DFT results

Compound, Space group, System, Method, Remark, Result, expt.
Li1 N1 O3, "R-3c, No. 167", (0001)-plane biaxial strain: +1.6%, DFT (PBEsol), -, lattice strain perpendicular to the (0001) planes -0.735 %, -
Ba2 N1, "R-3m, No. 166", (0001)-plane biaxial strain: -2.4%, r2SCAN meta-GGA, -, volume 34.1 Å³ per atom, "unstrained Ba2 N1 (R-3m): volume 35.03 Å³/atom (293 K, diffraction)"
zinc-blende CdTe, F-43m, -, PBEsol on HSE06 bands + spin-orbit coupling, -, directionally averaged electron mobility at 300 K 1283 cm2/V·s; hole mobility μ_h at 300 K (averaged over directions) 101.2 cm2/V·s, "electron mobility 1050 cm²/(V s) (300 K, low field), hole mobility 100 cm²/(V s) (zinc blende, approximate)"
2H-Si₀.₅Ge₀.₅, -, (0001)-plane biaxial strain: +1.2%, DFT-LDA, -, E(ε) − E(0) 3.912 meV per atom; average in-plane stress (σ_xx + σ_yy)/2 (tensile > 0) 2.484 GPa, -
ordered Sc₀.₅In₀.₅N, "P-4m2, No. 115", +2.4% uniaxial deformation along [001], DFT (PBEsol), -, length of lattice vector a 3.461 angstrom; c lattice constant 4.951 angstrom; ρ 5.258 g cm⁻³; average distance from each atom to its closest neighbor 2.110 angstrom; minimum first-shell distance around N 2.091 angstrom; largest N–ligand distance in the first coordination shell 2.165 angstrom, -
Ag1 In2 Ni1, "Fm-3m, No. 225", -, r2SCAN meta-GGA, -, density of states N(E) averaged over approximately E_F ± 0.2 eV 0.254 states/eV per atom; average Fermi velocity 10.96 10⁵ m/s; ħω_p (directional average) 7.031 eV; direction-averaged ρλ 11.39 10⁻¹⁶ Ω m², -
Be2 Mg1 N2, "P-3m1, No. 164", +0.5% uniaxial deformation along [0001], TPSS, -, E(ε) − E(0) 0.212 meV per atom; uniaxial tensile stress (negative in compression) 1.903 GPa, -
YAlNAs, P3m1, -, MACE-MPA-0 (machine-learned potential), -, second-order elastic constant C44 7.94 GPa; Poisson's ratio (Voigt–Reuss–Hill average) 0.402; polycrystalline longitudinal elastic wave velocity v_l 4.990 km/s; aggregate shear-wave velocity V_S 2.017 km/s; elastic-constant Debye temperature T_D 247.7 K, -
wurtzite SiC, -, at p = 3 GPa, Vashishta (force field), -, lowest q = 0 optical phonon frequency ν_opt (minus sign if imaginary) 262.6 cm⁻¹, -
Si2GeSn, Pmm2, +1.5% biaxial strain in the (001) plane, DFT-LDA, -, E(ε) − E(0) 3.921 meV per atom; average in-plane stress (σ_xx + σ_yy)/2 (tensile > 0) 1.779 GPa, -
ordered Mg₀.₅Cd₀.₅O, "P4/mmm, No. 123", -, DFT-LDA, -, bulk modulus K 165 GPa, -
HfRh2In, Fm-3m, -, DFT (PBEsol), -, lowest q = 0 optical phonon frequency ν_opt (minus sign if imaginary) 143.8 cm⁻¹, -
Ca1 Li3, "Pm-3m, No. 221", -, DFT (PBEsol), -, volume 26.6 Å³ per atom, -
ordered Mg₀.₅Cd₀.₅Se, "R3m, No. 160", -, DFT (PBEsol), -, bulk modulus K 50 GPa, -
ordered Mg₀.₅Zn₀.₅Se, "P3m1, No. 156", (0001)-plane biaxial strain: +2%, MS2, -, calculated electronic band gap 1.92 eV, -
F3 K1 V1, "Pm-3m, No. 221", in the unit cell of KMgF₃, DFT (PBEsol), doubtful, maximum site-projected spin moment 2.639 Bohr magnetons, -
AlB2-type TaB2, P6/mmm, -, DFT (PBE), -, volume 9.2 Å³ per atom, volume 8.90 Å³/atom (diffraction)
rock-salt LiCl, Fm-3m, -, r2SCAN meta-GGA, -, ρ 2.134 g cm⁻³; average distance from each atom to its closest neighbor 2.546 angstrom; length of lattice vector a 5.091 angstrom; average nearest-neighbor distance at the 6-coordinate Li site 2.546 angstrom, "density 2.068 g/cm³ (rock salt, 295 K, X-ray density), a = 5.14 Å (NaCl structure, 298 K)"
Al1 B1 P1 Sb1, "P3m1, No. 156", -, PET-MAD-S 1.6 (machine-learned potential), -, "second-order elastic constant C44 40.30 GPa; Poisson's ratio (Voigt–Reuss–Hill average) 0.234; theoretical Vickers hardness (H_v, empirical model) 8.414 GPa; polycrystalline longitudinal elastic wave velocity v_l 6.297 km/s; aggregate shear-wave velocity V_S 3.708 km/s; elastic-constant Debye temperature T_D 454.4 K", -
RhPtAgAl3, P4mm, on the lattice of RhPtNiAl3, DFT (PBEsol), -, average distance from each atom to its closest neighbor 2.544 angstrom; average nearest-neighbor distance at the 8-coordinate Ag site 2.641 angstrom, -
rock-salt KF, -, at p = 5 GPa, DFT (PBEsol), without LO-TO splitting, ω_max(Γ) 239 cm⁻¹, KF (Fm-3m) at ambient pressure: highest zone-centre phonon 185.8 cm⁻¹
Na2 O1, "Fm-3m, No. 225", "-3% [001] uniaxial strain, lateral dimensions fixed", DFT (PBEsol), -, m_e* 0.32 m_e, -
Cl1 O3 Rb1, "R3m, No. 160", -, GW (G0W0@PBEsol), -, calculated E_g (direct) 8.669 eV, -
zinc-blende InP, -, -1.5% uniaxial deformation along [111], PBE+D3(BJ), -, E(ε) − E(0) 1.953 meV per atom; uniaxial tensile stress (negative in compression) -1.586 GPa, -
CdZn2SSe2, I-4m2, -, DFT (PBE), -, volume 24.2 Å³ per atom, -
GaAlBAs3, P3m1, -, DFT (PBEsol), -, calculated electronic band gap 0.24 eV, -
rock-salt LaSb, -, (001)-plane biaxial strain: -1%, DFT-LDA, -, volume 32.4 Å³ per atom, unstrained LaSb (Fm-3m): volume 34.17 Å³/atom (diffraction)
Cu3 Pd3 Sn2, "P-6m2, No. 187", -, AM05, -, volume 14.8 Å³ per atom, -
TaRu2Al, P4/mmm, -, MACE-MPA-0 (machine-learned potential), -, second-order elastic constant C44 120.8 GPa; Poisson's ratio (Voigt–Reuss–Hill average) 0.289; polycrystalline longitudinal elastic wave velocity v_l 6.223 km/s; aggregate shear-wave velocity V_S 3.392 km/s; elastic-constant Debye temperature T_D 458.4 K, -
sphalerite (ZnS), -, -, DFT (PBEsol), -, volume 19.2 Å³ per atom, volume 19.09 Å³/atom (diffraction)
magnesite (MgCO₃), "R-3c, No. 167", -, MACE-MPA-0+D3(BJ) (machine-learned potential), -, volume 9.4 Å³ per atom, volume 9.32 Å³/atom (diffraction)
Ge1 Mg1 Sr1, "P-6m2, No. 187", -, DFT (PBE), -, volume 28.8 Å³ per atom, -